Within r²SCAN, Nb2TaAsO10 (space group No. 6) is found to have an As-site bond length averaged over the 5 nearest neighbours of 1.843 Å.
Within PET-OMAD-S (machine-learned potential), TaVO5 (space group I4mm) is found to have an atomic volume of 16.9 Å3/atom. When TaVO5 (Pnma) is measured, the volume is 16.19 Å³/atom (diffraction).
Y3CF5 (space group No. 189) was studied in GGA-PBEsol (remark: doubtful), where its hole effective mass mh* harmonically averaged over directions equals 0.571 m_e.
ordered Ta0.5Nb0.5P (space group No. 44) (Imm2 order with 50% unlike pairs) was studied in SevenNet-0 (machine-learned potential), where its energy relative to the Imm2 ordering with 33% unlike pairs equals -0.805 meV atom⁻¹.
Within GLLB-SC, P4S5 (space group P21/m) (at 1 GPa) is found to have a computed band gap Eg of 3.57 eV.
ordered In0.75Ga0.25Se (space group No. 156) (+0.5% uniaxial strain along [0001]) was studied in PBE+D3, where its hole effective mass mh* harmonically averaged over directions equals 0.136 m_e.
Within PET-OMat-S (machine-learned potential), ordered Pb3SnSe1.5Te2.5 (space group No. 38) (+1% biaxial strain in the (001) plane) is found to have a strain energy of 2.146 meV atom⁻¹ and an average in-plane stress (tensile positive) of 0.981 GPa.
Within rVV10, Sn2CS2 (space group I4/mmm) is found to have a computed band gap Eg of 0.00 eV.
gallium phosphate (GaPO4) (space group No. 82) was studied in SevenNet-l3i5+D3(BJ) (machine-learned potential), where its atomic volume equals 14.7 Å3/atom. In experiments on GaPO4 (P3121), the volume is 12.60 Å³/atom (173 K, diffraction).
Within GGA-PBE, intermetallic FeCo2Pt (space group No. 47) is found to have a net spin moment of 1.59 Bohr magnetons per atom.
B6Sb5N (space group No. 157) was studied in GGA-PBE, where its ρ equals 6.031 g/cm^3, its mean nearest-neighbour distance equals 1.973 Å, its lattice constant a equals 6.141 Å, its c-axis length equals 5.797 Å and its Sb-site bond length averaged over the 4 nearest neighbours equals 2.313 Å.
Within HSE06@PBE, Pb2SnO3 (space group P21/m) (-1.2% uniaxial strain along [100]) is found to have a computed band gap Eg of 0.99 eV.